{"formula": "antifluorite Na2S", "sg": "Fm-3m", "case": "+1% biaxial strain in the (001) plane", "xc": "PBEsol on HSE06 bands + spin-orbit coupling", "electron mobility (directional average, 300 K) [cm²/Vs]": 81.26, "directionally averaged electron mobility in the plane of the applied strain at T = 300 K [cm²/Vs]": 81.19, "μn (300 K, normal to strain plane) [cm²/Vs]": 81.40}
{"formula": "berndtite (tin disulfide)", "sg": "P-3m1", "xc": "PBEsol on HSE06 bands + spin-orbit coupling", "electron mobility (directional average, 300 K) [cm²/Vs]": 75.82, "basal-plane electron mobility at 300 K [cm²/Vs]": 80.36, "μe,∥c (300 K) [cm²/Vs]": 66.75, "directionally averaged electron mobility in the plane of the applied strain at T = 300 K [cm²/Vs]": 80.36, "μn (300 K, normal to strain plane) [cm²/Vs]": 66.75, "300 K hole mobility μp, avg. over crystal directions [cm²/Vs]": 15.77, "measured": "electron mobility = 46 cm²/(V s) (single crystal, 298 K, n-type, vapor transport, annealed 500 C in <1 atm sulfur), electron mobility = 51.5 cm²/(V s) (295 K, Hall mobility, highest value in a review's table)"}
{"formula": "Y2InN3", "sg": "P-3m1", "xc": "PBEsol on HSE06 bands + spin-orbit coupling", "electron mobility (directional average, 300 K) [cm²/Vs]": 196.2, "basal-plane electron mobility at 300 K [cm²/Vs]": 205.2, "μe,∥c (300 K) [cm²/Vs]": 178.4}
{"formula": "zinc-blende boron phosphide", "sg": "F-43m", "case": "at 5 GPa", "xc": "PBEsol on HSE06 bands + spin-orbit coupling", "electron mobility (directional average, 300 K) [cm²/Vs]": 1340, "300 K hole mobility μp, avg. over crystal directions [cm²/Vs]": 976.7, "measured": "BP (sphalerite, F-43m) at ambient pressure: hole mobility = 70 cm²/(V s) (300 K, low-temperature form); BP (zincblende, F-43m) at ambient pressure: electron mobility = 40 cm²/(V s) (300 K, approximate)"}
{"formula": "rock-salt calcium selenide", "xc": "PBEsol on HSE06 bands + spin-orbit coupling", "electron mobility (directional average, 300 K) [cm²/Vs]": 75.57, "directionally averaged electron mobility in the plane of the applied strain at T = 300 K [cm²/Vs]": 75.57, "μn (300 K, normal to strain plane) [cm²/Vs]": 75.57, "300 K hole mobility μp, avg. over crystal directions [cm²/Vs]": 45.26, "average hole mobility in the strained plane at 300 K [cm²/Vs]": 45.26, "μh (300 K, perpendicular to the strained plane) [cm²/Vs]": 45.26}
{"formula": "MgZnO2", "sg": "R-3m", "xc": "PBEsol on HSE06 bands + spin-orbit coupling", "electron mobility (directional average, 300 K) [cm²/Vs]": 230.8, "basal-plane electron mobility at 300 K [cm²/Vs]": 220.4, "μe,∥c (300 K) [cm²/Vs]": 251.8}
{"formula": "zinc-blende aluminum antimonide", "case": "+0.5% (001) biaxial strain", "xc": "PBEsol on HSE06 bands + spin-orbit coupling", "electron mobility (directional average, 300 K) [cm²/Vs]": 452.4, "directionally averaged electron mobility in the plane of the applied strain at T = 300 K [cm²/Vs]": 595.7, "μn (300 K, normal to strain plane) [cm²/Vs]": 165.7, "300 K hole mobility μp, avg. over crystal directions [cm²/Vs]": 515.5, "average hole mobility in the strained plane at 300 K [cm²/Vs]": 486.1, "μh (300 K, perpendicular to the strained plane) [cm²/Vs]": 574.3, "measured": "unstrained AlSb (F-43m): electron mobility = 200 cm²/(V s) (295 K, Hall mobility); unstrained AlSb (zincblende, F-43m): hole mobility = 0.04 m²/(V s) (298 K)"}
{"formula": "BaAlGeH", "sg": "P3m1", "case": "+1% biaxial strain in the (0001) plane", "xc": "PBEsol on HSE06 bands + spin-orbit coupling", "electron mobility (directional average, 300 K) [cm²/Vs]": 133.6, "directionally averaged electron mobility in the plane of the applied strain at T = 300 K [cm²/Vs]": 177.8, "μn (300 K, normal to strain plane) [cm²/Vs]": 45.21, "300 K hole mobility μp, avg. over crystal directions [cm²/Vs]": 158.3, "average hole mobility in the strained plane at 300 K [cm²/Vs]": 196.4, "μh (300 K, perpendicular to the strained plane) [cm²/Vs]": 82.30}
{"formula": "CuAu-ordered GaAlN2", "sg": "P-4m2", "xc": "PBEsol on HSE06 bands + spin-orbit coupling", "electron mobility (directional average, 300 K) [cm²/Vs]": 991.4, "basal-plane electron mobility at 300 K [cm²/Vs]": 1056, "μe,∥c (300 K) [cm²/Vs]": 862.5, "300 K hole mobility μp, avg. over crystal directions [cm²/Vs]": 63.74, "μh (⊥ c, 300 K) [cm²/Vs]": 67.60, "hole mobility parallel to c at T = 300 K [cm²/Vs]": 56.03, "measured": "Al0.5Ga0.5N (alloy, P63mc): electron mobility = 74 cm²/(V s) (film, 4.4e+18 carriers per cm³, n-type, Si-In co-doped), electron mobility = 33.6 cm²/(V s) (film, doped, 1.4e+18 carriers per cm³, 295 K, Hall mobility, van der Pauw Hall effect); Al0.5Ga0.5N (alloy, wurtzite, P63mc): hole mobility = 2.7 cm²/(V s) (film, 2.2e+17 carriers per cm³, p-type, Mg-doped, on AlN/sapphire template)"}
{"formula": "magnesium germanium nitride", "sg": "R3m", "case": "-2.4% (0001) biaxial strain", "xc": "PBEsol on HSE06 bands + spin-orbit coupling", "electron mobility (directional average, 300 K) [cm²/Vs]": 764.3, "directionally averaged electron mobility in the plane of the applied strain at T = 300 K [cm²/Vs]": 822.0, "μn (300 K, normal to strain plane) [cm²/Vs]": 648.9}
{"formula": "wurtzite gallium nitride", "case": "+0.8% (11-20) biaxial strain", "xc": "PBEsol on HSE06 bands + spin-orbit coupling", "electron mobility (directional average, 300 K) [cm²/Vs]": 1683, "directionally averaged electron mobility in the plane of the applied strain at T = 300 K [cm²/Vs]": 1679, "μn (300 K, normal to strain plane) [cm²/Vs]": 1691, "300 K hole mobility μp, avg. over crystal directions [cm²/Vs]": 95.40, "average hole mobility in the strained plane at 300 K [cm²/Vs]": 49.53, "μh (300 K, perpendicular to the strained plane) [cm²/Vs]": 187.1, "measured": "unstrained GaN (P63mc): hole mobility = 10 cm²/(V s); unstrained GaN (hexagonal, P63mc): electron mobility = 0.12 m²/(V s), or 1200 cm²/(V s) (300 K)"}
{"formula": "sphalerite-type cadmium telluride", "xc": "PBEsol on HSE06 bands + spin-orbit coupling", "electron mobility (directional average, 300 K) [cm²/Vs]": 1292, "300 K hole mobility μp, avg. over crystal directions [cm²/Vs]": 102.8, "measured": "electron mobility = 1050 cm²/(V s) (zincblende, 300 K, high purity), hole mobility = 100 cm²/(V s) (295 K)"}
{"formula": "InAlN2", "sg": "P3m1", "case": "+1.6% biaxial strain in the (0001) plane", "xc": "PBEsol on HSE06 bands + spin-orbit coupling", "electron mobility (directional average, 300 K) [cm²/Vs]": 922.8, "directionally averaged electron mobility in the plane of the applied strain at T = 300 K [cm²/Vs]": 927.1, "μn (300 K, normal to strain plane) [cm²/Vs]": 914.1, "300 K hole mobility μp, avg. over crystal directions [cm²/Vs]": 34.59, "average hole mobility in the strained plane at 300 K [cm²/Vs]": 43.60, "μh (300 K, perpendicular to the strained plane) [cm²/Vs]": 16.56}
{"formula": "beryllium telluride", "sg": "F-43m", "xc": "PBEsol on HSE06 bands + spin-orbit coupling", "electron mobility (directional average, 300 K) [cm²/Vs]": 448.4, "300 K hole mobility μp, avg. over crystal directions [cm²/Vs]": 608.1, "measured": "hole mobility = 20 cm²/(V s) (zincblende, 298 K)"}
{"formula": "NaInSe2", "sg": "R-3m", "case": "-3.6% (0001) biaxial strain", "xc": "PBEsol on HSE06 bands + spin-orbit coupling", "electron mobility (directional average, 300 K) [cm²/Vs]": 96.24, "directionally averaged electron mobility in the plane of the applied strain at T = 300 K [cm²/Vs]": 103.3, "μn (300 K, normal to strain plane) [cm²/Vs]": 82.11, "300 K hole mobility μp, avg. over crystal directions [cm²/Vs]": 20.41, "average hole mobility in the strained plane at 300 K [cm²/Vs]": 28.63, "μh (300 K, perpendicular to the strained plane) [cm²/Vs]": 3.962}
{"formula": "zinc-blende indium phosphide", "sg": "F-43m", "case": "-1.5% (001) biaxial strain", "xc": "PBEsol on HSE06 bands + spin-orbit coupling", "electron mobility (directional average, 300 K) [cm²/Vs]": 3639, "directionally averaged electron mobility in the plane of the applied strain at T = 300 K [cm²/Vs]": 3668, "μn (300 K, normal to strain plane) [cm²/Vs]": 3580, "300 K hole mobility μp, avg. over crystal directions [cm²/Vs]": 246.9, "average hole mobility in the strained plane at 300 K [cm²/Vs]": 262.3, "μh (300 K, perpendicular to the strained plane) [cm²/Vs]": 216.0, "measured": "unstrained InP (F-43m): hole mobility = 200 cm²/(V s) (300 K, handbook's upper value for pure samples); unstrained InP (sphalerite, F-43m): electron mobility = 4600 cm²/(V s) (298 K)"}